According to SevenNet-l3i5 (machine-learned potential), SnSiC2 [P3m1] (P3m1 order with 38% unlike pairs) has a formation energy of 0.4 eV/atom.

According to WC, CTa$_2$ [P-31m] (remark: doubtful: it includes the strain energy of another functional's geometry) has a formation energy of -0.6 eV/atom. Experiment gives CTa2 (P-3m1) a formation enthalpy of -47.2 kcal/mol (298 K).

According to DFT (PBEsol), Mg4SeTe3 [P-6m2] has a formation energy of -0.9 eV/atom.

According to DFT (PBEsol), AgInTe$_2$ [R-3m] has a formation energy of -0.2 eV/atom. Experimentally, AgInTe2 (I-42d) has a formation enthalpy of -115 kJ/mol (at 298 K, by electromotive force measurements).

At the DFT (PBE) level, As$_2$PbSi [R3m] (remark: doubtful: it includes the strain energy of another functional's geometry) shows a formation energy of 0.1 eV/atom.

At the DFT (r2SCAN) level, ordered Mg$_{0.5}$Zn$_{0.5}$Te [R-3m] shows a formation energy of -0.6 eV/atom.

At the MACE-MPA-0 (machine-learned potential) level, ordered Sn$_{0.5}$Si$_{0.5}$O$_2$ [Cc] shows a formation energy of -2.2 eV/atom.

According to PET-OMat-S (machine-learned potential), fluorite-type Al$_2$Cu has a formation energy of -0.2 eV/atom. Experiment gives Al2Cu (θ, I4/mcm) a formation enthalpy of -40.2 kJ/mol.

According to DFT (PBEsol), VOS [Pmn21] has a formation energy of -1.5 eV/atom.

According to SevenNet-0 (machine-learned potential), BiPtY [P4$_2$/mmc] has a formation energy of -0.8 eV/atom.

According to PBEsol+D3(BJ), Hg$_2$BiBr [No. 160] (remark: doubtful: it includes the strain energy of another functional's geometry) has a formation energy of -0.1 eV/atom.

At the DFT (r2SCAN) level, ordered Hg$_{0.4}$Zn$_{0.6}$S$_{0.4}$Se$_{0.6}$ [R3m] (remark: doubtful: it includes the strain energy of another functional's geometry) shows a formation energy of -0.6 eV/atom.

According to PW91, N$_2$ScY [P3m1] (remark: doubtful: it includes the strain energy of another functional's geometry) has a formation energy of -2.1 eV/atom.

At the DFT (LDA) level, ordered Sc$_{0.5}$Ga$_{0.25}$Al$_{0.25}$N [Cm] (remark: doubtful: it includes the strain energy of another functional's geometry) shows a formation energy of -1.8 eV/atom.

At the r2SCAN+rVV10 level, WNbS4 [P-6m2] shows a formation energy of -1.1 eV/atom.

According to DFT (PBEsol), Fe$_2$NiPt [R3m] has a formation energy of 0.0 eV/atom.